DFT results

CaTi2O4-type magnesium aluminate by DFT-r2SCAN → compression modulus 218 GPa [expt.: bulk modulus = 219 GPa (powder, synchrotron X-ray diffraction in a diamond anvil cell)]
CdSeO3 (cadmium selenite) in Pnma, no. 62 by r2SCAN+rVV10 → compression modulus 90 GPa
ScPtZn in Cmcm by DFT-PBE → compression modulus 121 GPa
V7O3 in C2/m by DFT-r2SCAN → compression modulus 165 GPa
Li2Be3GeN4 in R3m, no. 160 by DFT-r2SCAN → compression modulus 137 GPa
titanium palladium silicide TiPdSi in P-62m, no. 189 by DFT-r2SCAN → compression modulus 177 GPa
KTiTaO5 in C2/m by DFT-r2SCAN → compression modulus 83 GPa
CaMgPN3 in Cc, no. 9 by DFT-r2SCAN → compression modulus 146 GPa
PdAu2Bi3 in P63/mcm by DFT-r2SCAN → compression modulus 87 GPa
MgAgSb (magnesium silver antimonide) in F-43m, no. 216 by r2SCAN+rVV10 → compression modulus 69 GPa
lithium magnesium oxide Li6Mg4O7 in R-3m, no. 166 by DFT-r2SCAN → compression modulus 122 GPa
rock salt lanthanum monotelluride in Fm-3m, no. 225 by DFT-r2SCAN → compression modulus 58 GPa [expt.: bulk modulus = 60.6 GPa]
AlOCl (aluminum oxychloride) in Pmmn, no. 59 by r2SCAN+rVV10 → compression modulus 54 GPa
hP16-tungsten triboride by DFT-PBE → compression modulus 287 GPa
GdIn3 intermetallic in Pm-3m, no. 221 by DFT-r2SCAN → compression modulus 60 GPa
Re2MnB3 in Cmcm by DFT-PBE → compression modulus 316 GPa
Al4O3(AsO4)2 in P-1, no. 2 by DFT-PBE → compression modulus 136 GPa
Cs2LiGaF6 in P-3m1 by DFT-PBE → compression modulus 22 GPa
MgCN2 in R-3m, no spin by r2SCAN+rVV10 → compression modulus 109 GPa
barium mercury phosphide BaHg2P2 in I41/amd, no. 141 by DFT-r2SCAN → compression modulus 31 GPa
GdFe2Co4Si2 in P4/mmm by DFT-r2SCAN → compression modulus 156 GPa
UBO4 in I41/amd by r2SCAN+U → compression modulus 230 GPa
YRh2Ga2 intermetallic in I4/mmm, no. 139 by DFT-r2SCAN → compression modulus 130 GPa
RhAsS in Pmn21, no. 31 by DFT-r2SCAN → compression modulus 150 GPa